DFT results

formula	space group	system	method	remark	result	measured
(010)-oriented orthorhombic Al2Pt3ZnZr3 surface	Amm2	thickness t = 6.1 Å	r²SCAN+SOC	doubtful	density of states within about 0.2 eV of the Fermi level 0.896 states/eV per atom	-
(010)-oriented monoclinic Al3As5In2 surface	Cm	thickness t = 6.2 Å	HSE06	-	calculated smallest direct gap 1.311 eV	-
orthorhombic AgH4KTl2	Imm2	-	PBEsol	-	energy of formation 0.13 eV per atom	-
β-TaNO	P21/c	-	HSEsol	-	calculated band gap 3.03 eV	band gap 2.4 eV
(100)-oriented tetragonal Ge3Ru4V surface	I4/mmm	thickness t = 8.4 Å	r2SCAN	-	mean distance to the nearest neighbour 2.486 Å; distance between the film's outermost nuclei 6.903 Å; shortest distance between two atoms 2.434 Å	-
rhombohedral CHfN6Ti6	R3m	point defect O_N (site 6 of 6), 16.7% O substitution	HSE06	-	density of states within about 0.4 eV of the Fermi level 0.317 states/eV per atom	-
CaNbO3	Pnma	(001) surface, 8.2 Å film	BLYP	-	work function 2.27 eV	-
orthorhombic Pb6SSe3Te2	Pmm2	point defect Au_Pb (site 1 of 6), 1 out of 24	r2SCAN	doubtful	substitution energy 1.88 eV	-
orthorhombic Sc7Si2Te2	Imm2	point defect Al_Si, 1 out of 6	r2SCAN	-	substitution energy 1.15 eV	-
cubic NbTiZn4	F-43m	-	r2SCAN	-	density of states within about 0.4 eV of the Fermi level 0.935 states/eV per atom	-
trigonal AuCoCuSn3	P-3m1	-	r²SCAN+rVV10	-	energy of formation -0.04 eV per atom	-
S4SnZr	-	sheet	LDA	-	ionization potential 6.76 eV	-
orthorhombic GaLa2Rh4Sn3	C222	-	r²SCAN+SOC	-	density of states within about 0.4 eV of the Fermi level 0.667 states/eV per atom	-
orthorhombic CoCu3Ni2Ru	Imm2	-	r2SCAN	-	volume 11.5 Å³ per atom	-
orthorhombic Ge2Ir3Mn3SiZr3	Imm2	-	HSE06	-	volume 14.6 Å³ per atom	-
(100)-oriented monoclinic Ru2Si surface	C2/m	thickness t = 9.7 Å	r2SCAN	-	work function 4.10 eV	-
AlSb	Cm	-	PBEsol	-	shortest distance between two atoms 2.715 Å	-
TaMn2Si	Fm-3m	(110) surface, 4.1 Å film	PBEsol	-	work function 4.45 eV	-
cubic Ba2O6TiZr	Fm-3m	-	r²SCAN+D3(BJ)-ATM	-	calculated widest gap near the Fermi level 2.828 eV; calculated gap between filled and empty levels 2.828 eV	Ba2O6TiZr (alloy, Pm-3m): band gap 3.3 eV (diffuse reflectance)
hexagonal Co3Si	P63/mmc	point defect Ir_Si, 1 out of 6	PBEsol	-	substitution energy 1.68 eV	-
(010)-oriented orthorhombic AgS3ScSn surface	Cmcm	thickness t = 6.8 Å	r2SCAN	-	calculated band gap 1.96 eV	-
(100)-oriented monoclinic AuCl2K surface	C2/m	thickness t = 12.2 Å	HISS+SOC	-	calculated smallest direct gap 5.611 eV	-
SrAg2Te2	C2/c	(001) surface, 10.1 Å film	optPBE-vdW	-	ionization potential 4.94 eV	-
(110)-oriented monoclinic HfO6V2 surface	C2/m	thickness t = 12.9 Å	r²SCAN+D3(BJ)	-	ionization potential 5.23 eV	-
Zr3CuAl3Si2	P-62m	-	PBEsol	-	volume 16.3 Å³ per atom	-
cubic antiperovskite BiNSr3	-	-	PET-MAD-S 1.6 (machine-learned potential)	-	longitudinal speed of sound in a polycrystal 4.072 km/s; transverse speed of sound in a polycrystal 2.540 km/s; elastic Debye temperature 272.9 K	-
rhombohedral Ge2HgS2	R-3m	-	PBEsol	doubtful: the gap is so narrow that the bands may be crossed or inverted	calculated smallest direct gap 0.579 eV	-
(010)-oriented orthorhombic C2Ge5Si3 surface	Imm2	thickness t = 5.4 Å	PBEsol	-	surface energy 0.94 J/m²	-
SrCuZn3	Cmcm	(100) surface, 9.0 Å film	PBEsol	-	work function 3.61 eV	-
(100)-oriented monoclinic LaS3Y surface	P21/m	thickness t = 15.6 Å	r²SCAN+SOC	doubtful: it includes the strain energy of another functional's geometry	surface energy 0.58 J/m²	-
FePd5	-	(010) film, ~11 Å thick, outermost Pd replaced by Ni	PBEsol	doubtful	density of states within about 0.2 eV of the Fermi level 0.941 states/eV per atom	-
orthorhombic GdGePd2Si	Cmcm	-	HSE06	-	net moment 1.43 μB per atom	-